DFT results

Calculations on GdPd3B (Pm-3m) with HISS yield a density of states N(E) averaged over approximately EF ± 0.2 eV of 0.488 states/eV per atom and a degree of spin polarisation around EF of -4.69 %. Calculations on U2CoPtGe (Pmc21) with DFT (PBEsol) yield a density of states N(E) averaged over approximately EF ± 0.2 eV of 1.560 states/eV per atom, a degree of spin polarisation around EF of 9.67 % and a max. atomic spin moment ms of 0.661 Bohr magnetons. With r²SCAN+rVV10, we obtain for W2RuCo5 (Amm2) (uniaxial strain ε = +3% along [010]) a density of states N(E) averaged over approximately EF ± 0.2 eV of 0.872 states/eV per atom. Calculations on Mo4AgGeC2 (P-6m2) with MS-B86bl yield a density of states N(E) averaged over approximately EF ± 0.2 eV of 0.528 states/eV per atom. With DFT (PBEsol), we obtain for rhombohedral perovskite LaCuO3 ((0001) in-plane biaxial strain of -0.5%) a density of states N(E) averaged over approximately EF ± 0.2 eV of 0.267 states/eV per atom and a strain energy per atom of 0.626 meV atom⁻¹. Calculations on Ge5SiC4 (Imm2) with GFN1-xTB (tight binding) yield a density of states N(E) averaged over approximately EF ± 0.2 eV of 0.203 states/eV per atom. With GW (G0W0 from PBE), we obtain for Sb (Im-3m) (at p = 2 GPa) a density of states N(E) averaged over approximately EF ± 0.2 eV of 0.589 states/eV per atom and a mean Fermi velocity ⟨vF⟩ of 14.96 10⁵ m/s. Experiment gives Fe3Pt (Pm-3m) an ordered moment of 2.7 μB (Cu3Au type, for Fe, 4.2 K, atomically ordered). Calculations on L12 Fe3Pt with DFT-LDA yield a density of states N(E) averaged over approximately EF ± 0.2 eV of 1.191 states/eV per atom, a mean Fermi velocity ⟨vF⟩ of 2.922 10⁵ m/s, a degree of spin polarisation around EF of -33.71 % and a max. atomic spin moment ms of 2.575 Bohr magnetons. Experimentally, unstrained Fe2B (I4/mcm) has a magnetic anisotropy constant of 0.43 MJ/m³ (magnitude only). Experimentally, unstrained Fe2B (tetragonal CuAl2-type, I4/mcm) has an ordered moment of 1.9 μB (for Fe). With DFT (PBEsol), we obtain for Fe2B (I4/mcm) ((001) in-plane biaxial strain of -2.4%) a density of states N(E) averaged over approximately EF ± 0.2 eV of 0.864 states/eV per atom, a degree of spin polarisation around EF of -9.49 %, a max. atomic spin moment ms of 1.592 Bohr magnetons, a magneto-crystalline anisotropy energy per atom (positive values indicate an easy axis) of 0.081 meV atom⁻¹, a magnetocrystalline anisotropy energy per unit volume (positive values favor an easy axis) of 1.550 MJ/m³ and an orbital magnetic moment of the most magnetic element of 0.036 Bohr magnetons. With r²SCAN+SOC, we obtain for NbS2 (R-3m) a density of states N(E) averaged over approximately EF ± 0.2 eV of 0.617 states/eV per atom and a mean Fermi velocity ⟨vF⟩ of 4.361 10⁵ m/s. With N12, we obtain for La2NiFeSi4 (Amm2) a density of states N(E) averaged over approximately EF ± 0.2 eV of 0.578 states/eV per atom, a degree of spin polarisation around EF of 17.52 % and a max. atomic spin moment ms of 0.651 Bohr magnetons. Calculations on MoPt2Cu (I4/mmm) with DFT (PBEsol) yield a density of states N(E) averaged over approximately EF ± 0.2 eV of 0.793 states/eV per atom and a mean Fermi velocity ⟨vF⟩ of 3.114 10⁵ m/s. Calculations on HfZrTi2Fe2Ru2 (P-4m2) with rVV10 yield a density of states N(E) averaged over approximately EF ± 0.2 eV of 0.302 states/eV per atom. Calculations on Ti2PdNi3Al2 (P3m1) with DFT (PBEsol) (remark: doubtful: the average over energy may be far from the value at the Fermi level itself, and can even change the other way) yield a density of states N(E) averaged over approximately EF ± 0.2 eV of 0.714 states/eV per atom. With r²SCAN-L, we obtain for Sc4FeZn (P4/mmm) (remark: doubtful: the average over energy may be far from the value at the Fermi level itself, and can even change the other way) a density of states N(E) averaged over approximately EF ± 0.2 eV of 0.901 states/eV per atom. Calculations on NbAg5 (P4/mmm) with DFT (PBEsol) yield a density of states N(E) averaged over approximately EF ± 0.2 eV of 0.564 states/eV per atom. Experiment gives unstrained MnGa4 (cubic PtHg4 type, Im-3m) an ordered moment of 0.8 μB (for Mn, 1.5 K, neutron powder diffraction). With hybrid DFT (HSE06), we obtain for MnGa4 (Im-3m) ((110) in-plane biaxial strain of +1%) (remark: not the ground state) a density of states N(E) averaged over approximately EF ± 0.2 eV of 0.239 states/eV per atom, a degree of spin polarisation around EF of 58.76 % and a max. atomic spin moment ms of 1.662 Bohr magnetons. Calculations on Pb (I4/mmm) with hybrid DFT (HSE06) yield a density of states N(E) averaged over approximately EF ± 0.2 eV of 0.477 states/eV per atom and a mean Fermi velocity ⟨vF⟩ of 15.80 10⁵ m/s. Calculations on TiTaRe3 (Fmm2) (at p = 5 GPa) with DFT (PBEsol) yield a density of states N(E) averaged over approximately EF ± 0.2 eV of 0.615 states/eV per atom. With DFT (r2SCAN), we obtain for Co2Al3 (P-3m1) ((11-20) in-plane biaxial strain of +2%) a density of states N(E) averaged over approximately EF ± 0.2 eV of 0.786 states/eV per atom, a strain energy per atom of 9.572 meV atom⁻¹ and an average in-plane normal stress (+ tensile, − compressive) of 5.551 GPa. Calculations on Pt7Cu (Fm-3m) with optB88-vdW yield a density of states N(E) averaged over approximately EF ± 0.2 eV of 1.247 states/eV per atom. Calculations on CaIrSn2 (Cmcm) (+1.5% shear strain between [010] and [001]) with DFT (r2SCAN) yield a density of states N(E) averaged over approximately EF ± 0.2 eV of 0.349 states/eV per atom, a strain energy per atom of 0.724 meV atom⁻¹ and a tangential stress of 0.687 GPa. Calculations on TlInTe (C2/m) (on the lattice of TlInSe) with OFR2 yield a density of states N(E) averaged over approximately EF ± 0.2 eV of 0.277 states/eV per atom. With DFT (PBEsol), we obtain for Sc5Au3 (P4/mmm) a density of states N(E) averaged over approximately EF ± 0.2 eV of 1.439 states/eV per atom, a Voigt–Reuss–Hill shear modulus of 33.11 GPa, an isotropic Young's modulus in the Voigt–Reuss–Hill (VRH) scheme of 87.73 GPa, a C11 of 123.1 GPa, a C12 of 70.49 GPa and a C13 of 71.16 GPa.